DFT results

| formula | symmetry | system | measured | functional | remark | result |
|---|---|---|---|---|---|---|
| BaSSe | Cmcm, #63 | - | - | DFT (LDA) | - | harmonic mean of the directional hole effective masses 0.477 mₑ |
| Ag2GePbS2Se2 | C2, #5 | - | - | DFT-r2SCAN | - | harmonic mean of the directional hole effective masses 0.583 mₑ; Voigt–Reuss–Hill shear modulus 12.92 GPa; modulus of elasticity (Hill average) 34.60 GPa; Hill-averaged Poisson ratio 0.339; polycrystalline longitudinal elastic wave velocity v_l 2.959 km/s |
| AlNi3Ti2 | P4/mmm, #123 | lattice parameters set to Ti2Ru3Al values | - | PET-OMat-S (machine-learned potential) | without LO-TO splitting | top zone-centre optical mode 267 cm⁻¹ |
| NiSiO3 | R-3 | -2.25% uniaxial strain along [0001], other dimensions held | - | rigid-ion Morse (force field) | without LO-TO splitting | top zone-centre optical mode 952 cm⁻¹ |
| AlInO6SnSr | R3, #146 | ε_biax = -1% in the (11-20) plane | - | DFT-r2SCAN | - | static dielectric constant 9 |
| orthorhombic Ga2Se3 | Imm2 | - | Ga2Se3 (α, sphalerite, F-43m): smallest direct gap 2.1 eV | PBE0 | - | calculated E_g (direct) 2.358 eV |
| silver chromite (AgCrO2) | Cmcm, #63 | - | AgCrO2 (R-3m): volume 11.90 Å³/atom (diffraction) | DFT-HSE06 | - | volume per atom 12 Å³ per atom |
| Rb2RuO2Cl4 | I4/mmm | on the lattice of Cs2RuO2Cl4 | - | DFT-PBEsol | without LO-TO splitting | top zone-centre optical mode 897 cm⁻¹ |
| Al3NiTa2 | P63/mmc, #194 | - | - | HSEsol+SOC | - | N(E) within ~0.4 eV of E_F 0.303 states/eV per atom |
| Ba2CuGa2Zn | P-6m2, #187 | - | - | DFT-r2SCAN | - | ΔH_f -0.3 eV per atom |
| GaISe | C2/m, #12 | - | - | DFT (LDA) | - | calculated E_gap 0.9 eV |
| GeLu3S2 | P-3m1, #164 | - | - | DFT-PBEsol | without LO-TO splitting | top zone-centre optical mode 287 cm⁻¹ |
| AgCuHgSiTe4 | I-4, #82 | - | - | DFT-PBEsol | - | volume per atom 29 Å³ per atom |
| InPt2Sn | P4/mmm, #123 | lattice parameters set to Rh2InSn values | - | LAK | - | calculated E_gap 0.0 eV |
| Al7As5Sb2 | R3m, #160 | - | - | PET-OMat-S (machine-learned potential) | - | Voigt–Reuss–Hill shear modulus 35.17 GPa; modulus of elasticity (Hill average) 88.34 GPa; elastic tensor component C11 111.3 GPa; elastic tensor component C12 36.61 GPa; elastic tensor component C13 30.60 GPa; elastic tensor component C33 125.1 GPa |
| AgAl6CuW4 | C2/m, #12 | - | - | DFT-r2SCAN | - | volume per atom 15 Å³ per atom |
| B2GeMgO6 | R-3, #148 | - | - | DFT (LDA) | doubtful: it includes the strain energy of another functional's geometry | ΔH_f -2.6 eV per atom |
| GeNi2Zn | P4/mmm, #123 | - | - | N12 | - | softest optical mode frequency at q = 0 (negative if unstable) 92.95 cm⁻¹ |
| Pd4W | I4/mmm, #139 | - | - | DFT-r2SCAN | - | ρ_calc 13.48 g/cc; mean nearest-neighbour distance 2.739 Å; unit-cell parameter a 2.757 Å; cell parameter along the c axis 19.76 Å; average Pd-site bond length (12 nearest neighbors) 2.778 Å |
| Hf4AuN2S | P-6m2 | - | - | PET-OMat-S (machine-learned potential) | - | softest optical mode frequency at q = 0 (negative if unstable) 57.65 cm⁻¹ |
| HgPb2Se6Sn3 | Cm, #8 | - | - | vdW-DF2 | - | volume per atom 33 Å³ per atom |
| AgPdPtZn | I4/mmm, #139 | - | - | DFT-PBEsol | - | bulk modulus 176 GPa |
| AsCu2NaTe4 | I-42m, #121 | - | - | DFT-HSE06 | - | volume per atom 30 Å³ per atom |
| O6RuSrTe | P312, #149 | - | - | BEEF-vdW | - | softest optical mode frequency at q = 0 (negative if unstable) 117.0 cm⁻¹ |